{"formula": "InGa3TeSe3", "sg": "#156", "xc": "HSE06+D3(BJ)", "calculated width of the largest electronic gap close to E_F [eV]": 1.184, "calculated energy separation between the highest filled and lowest empty states [eV]": 1.184}
{"formula": "double perovskite strontium aluminum niobate", "case": "Ge at the Al position (GeAl), 1-in-4 replacement", "xc": "AM05", "calculated width of the largest electronic gap close to E_F [eV]": 2.972, "calculated energy separation between the highest filled and lowest empty states [eV]": 0.000}
{"formula": "InGa5P6", "sg": "#146", "case": "neutral In-on-Ga antisite defect (InGa) (site 1 of 3), 24 atoms/cell", "xc": "M05-2X", "calculated width of the largest electronic gap close to E_F [eV]": 4.422, "calculated energy separation between the highest filled and lowest empty states [eV]": 4.422}
{"formula": "PbN3Cl", "sg": "#11", "case": "neutral missing N atom (VN) (site 3 of 3), 40 atoms/cell", "xc": "DD-RSH-CAM", "calculated width of the largest electronic gap close to E_F [eV]": 2.666, "calculated energy separation between the highest filled and lowest empty states [eV]": 1.668, "total magnetic moment per cell [μB]": 1, "highest spin magnetic moment among all atomic sites [μB]": 0.196}
{"formula": "ZrSnSe4", "sg": "#82", "case": "Ga at the Sn position (GaSn), 1-in-5 replacement", "xc": "r2SCAN+D3(BJ)-ATM", "calculated width of the largest electronic gap close to E_F [eV]": 1.225, "calculated energy separation between the highest filled and lowest empty states [eV]": 0.000}
{"formula": "α-lanthanum metaborate", "case": "P at the O position (PO) (site 1 of 3), 1-in-36 replacement", "xc": "HSE06 hybrid DFT", "calculated width of the largest electronic gap close to E_F [eV]": 2.783, "calculated energy separation between the highest filled and lowest empty states [eV]": 2.783, "total magnetic moment per cell [μB]": 1, "highest spin magnetic moment among all atomic sites [μB]": 0.309}
{"formula": "Bi4Sb2SeTe8", "sg": "#156", "case": "neutral Bi-on-Sb antisite defect (BiSb) (site 2 of 2), 45 atoms/cell", "xc": "HSE06+D3(BJ)", "calculated width of the largest electronic gap close to E_F [eV]": 0.649, "calculated energy separation between the highest filled and lowest empty states [eV]": 0.649}
{"formula": "ordered In0.25Al0.75N", "sg": "#160", "case": "Cd at the Al position (CdAl) (site 1 of 3), 1-in-12 replacement", "xc": "HSE06 hybrid DFT", "calculated width of the largest electronic gap close to E_F [eV]": 1.839, "calculated energy separation between the highest filled and lowest empty states [eV]": 0.000, "highest spin magnetic moment among all atomic sites [μB]": 0.222}
{"formula": "strontium orthostannate (Sr2SnO4)", "sg": "#64", "case": "Bi at the Sr position (BiSr), 1-in-8 replacement", "xc": "r2SCAN meta-GGA", "calculated width of the largest electronic gap close to E_F [eV]": 3.172, "calculated energy separation between the highest filled and lowest empty states [eV]": 0.000, "experimental value": "undoped Sr2SnO4 (Cmce): optical gap 4.6 eV (roughly, at an unstated temperature, by optical absorption)"}
{"formula": "Ba2MnS3", "sg": "#62", "case": "neutral missing Mn atom (VMn), 48 atoms/cell", "xc": "r2SCAN meta-GGA", "remark": "not the ground state", "calculated width of the largest electronic gap close to E_F [eV]": 1.687, "calculated energy separation between the highest filled and lowest empty states [eV]": 0.000}
{"formula": "Y2C3N6", "sg": "#12", "case": "Al at the C position (AlC) (site 1 of 2), 1-in-9 replacement", "xc": "HSE12", "calculated width of the largest electronic gap close to E_F [eV]": 2.608, "calculated energy separation between the highest filled and lowest empty states [eV]": 2.608, "total magnetic moment per cell [μB]": 1, "highest spin magnetic moment among all atomic sites [μB]": 0.621}
{"formula": "ordered Sn0.5Ge0.5O2", "sg": "#65", "case": "Se at the O position (SeO) (next to 2 Ge and 1 Sn), 1-in-16 replacement", "xc": "HSE06 hybrid DFT", "calculated width of the largest electronic gap close to E_F [eV]": 1.251, "calculated energy separation between the highest filled and lowest empty states [eV]": 1.251}